DFT results

At the DFT-r2SCAN level, tetragonal CsPb₂F₅ (I4/mmm, tetragonal) shows a formation energy of -2.64 eV/atom. At the DFT-PBEsol level, tetragonal Ca₂Au (I4/mmm, tetragonal) (on the lattice of Ca2Rh) shows a phonon-limited resistivity at 300 K of 10.0 μΩ cm. At the DFT-PBEsol level, MoO3 (P63) (+2.4% biaxial strain in the (10-10) plane, other dimensions held) (remark: without LO-TO splitting) shows a highest zone-center phonon frequency of 958 cm-1. In the lab, unstrained MoO3 (orthorhombic alpha, Pnma) shows a highest zone-centre phonon of 996 cm⁻¹ (300 K, micro-Raman). According to DFT-PBEsol, Ba2AlAsO6 (Fm-3m) has a shear modulus (Hill average) of 105.7 GPa, a Young's modulus (Hill average) of 261.5 GPa, an elastic constant C11 of 242.4 GPa, an elastic constant C12 of 127.8 GPa and an elastic constant C44 of 159.0 GPa. At the PBEsol+DMFT level, tetragonal PtNi₄ (I4/m, tetragonal) shows a largest lasting moment of a d shell in the paramagnet of 0.329 μB, a largest instantaneous moment of a d shell of 1.052 μB and a mass enhancement of the quasiparticles of 2.070. At the r2SCAN+SOC level, monoclinic Sc₂InAl₃Sb₆ (Pm, monoclinic) shows a density of states within about 0.4 eV of the Fermi level of 0.355 states/eV per atom. At the DFT-PBEsol level, monoclinic Pb₂Sn₂S₃Se (Cm, monoclinic) shows a formation energy of -0.50 eV/atom. At the DFT-PBEsol level, rhombohedral In₂B₃Sb₅ (R3m, rhombohedral) shows a formation energy of 0.39 eV/atom. According to DFT-r2SCAN, tetragonal MgCdZn₂Se₄ (P4̄2m, tetragonal) has a density of 4.833 g/cm³, a mean distance to the nearest neighbour of 2.504 Å, a lattice constant a of 5.823 Å, a lattice constant c of 5.911 Å and a mean distance from the Se site to its 4 nearest neighbours of 2.536 Å. According to DFT-r2SCAN, tetragonal Li₂AgSbS₄ (I4̄2m, tetragonal) has a theoretical band gap of 1.78 eV. According to DFT-PBEsol, orthorhombic Ba₂Au₃Ga (Pmm2, orthorhombic) has a formation energy of -0.66 eV/atom. According to MS1, MoAl5 (R-3c) has a formation energy of -0.24 eV/atom. According to PET-OMat-S (machine-learned potential), c-trizirconium tetranitride (I4̄3d, cubic) (+1% biaxial strain in the (110) plane) has a volume of 11.3 Å³/atom. In experiments on unstrained Zr3N4 (I-43d), the volume is 10.94 Å³/atom (diffraction). According to DFT-HSE06, tetragonal Sr₄SbTe₂Cl (I4/mmm, tetragonal) (+2.4% biaxial strain in the (100) plane) has a theoretical band gap of 1.90 eV. At the DFT-HSE06 level, tetragonal HfPt₂Au (I4/mmm, tetragonal) (+0.5% biaxial strain in the (001) plane) shows a theoretical band gap of 0.00 eV. According to PET-OMat-S (machine-learned potential), tetragonal AgZn₂GaS₄ (I4̄2m, tetragonal) has a formation energy of -0.66 eV/atom. At the DFT-r2SCAN level, rhombohedral Ti₂Pt₂GeSi (R3m, rhombohedral) (-3% biaxial strain in the (0001) plane, other dimensions held) (remark: without LO-TO splitting) shows a highest zone-center phonon frequency of 356 cm-1. At the DFT-r2SCAN level, tetragonal SrMo₂Si₂C (P4/mmm, tetragonal) shows a volume of 16.5 Å³/atom. At the DFT (LDA) level, Ge2SiC (P-4m2) (+1.5% uniaxial strain along [110]) shows a volume of 16.1 Å³/atom. According to DFT-HSE06, cubic ScZn₃ (Fm3̄m, cubic) has a density of states within about 0.2 eV of the Fermi level of 0.260 states/eV per atom and a mean Fermi velocity of 9.303 10⁵ m/s. According to DFT-r2SCAN, tetragonal Sc₃CuAl₂ (P4/mmm, tetragonal) has a formation energy of -0.43 eV/atom. According to PBE0, Sr2LaRuO6 (R-3) (remark: not the ground state) has a shear modulus (Hill average) of 46.30 GPa, a Young's modulus (Hill average) of 124.2 GPa, an elastic constant C11 of 223.4 GPa, an elastic constant C12 of 108.2 GPa, an elastic constant C13 of 81.75 GPa and an elastic constant C33 of 195.1 GPa. According to AM05, tetragonal CaCuNiGa₂ (I4̄m2, tetragonal) has a density of states within about 0.2 eV of the Fermi level of 0.529 states/eV per atom. According to DFT-HSE06, monoclinic Y₄AlGaSi₄ (C2/m, monoclinic) has a theoretical band gap of 0.00 eV. According to DFT-HSE06, scheelite-type barium tungsten oxide (at 3 GPa) has a theoretical band gap of 6.33 eV. At the GFN1-xTB (tight binding) level, BeTe (F-43m) (-1.2% biaxial strain in the (110) plane) shows an energy relative to the unstrained cell of 3.866 meV/atom and a mean in-plane stress, positive in tension of -2.444 GPa. According to DFT-r2SCAN, hexagonal Be₂Nb (P6/mmm, hexagonal) has a theoretical band gap of 0.00 eV. Experiment gives Be2Nb (cubic, Fd-3m) a band gap of 0 eV (a metal, no gap). At the v2-sregTM level, rhombohedral MnCo₄Ga₃ (R3̄m, rhombohedral) (-3.6% biaxial strain in the (0001) plane) shows a density of states within about 0.2 eV of the Fermi level of 0.552 states/eV per atom, a spin polarisation near the Fermi level of 41.94 % and a largest spin moment on one atom of 2.897 μB. According to DFT-PBEsol, tetragonal Na₂Bi₂O₂SSe (P4mm, tetragonal) has a hole mass (harmonic mean over directions) of 0.682 m_e. According to HSE12s, gray antimony (Sb) (+3% biaxial strain in the (10-10) plane) has a theoretical band gap of 0.00 eV. In experiments on unstrained Sb (amorphous), the band gap is 0.1 eV. At the DFT-HSE06 level, rhombohedral Ag₂AuZn₃ (R3̄m, rhombohedral) (remark: doubtful: it includes the strain energy of another functional's geometry) shows a formation energy of -0.11 eV/atom. At the DD-r2SCANH level, cubic Ni₄SnSiO₈ (F4̄3m, cubic) shows a theoretical band gap of 3.42 eV.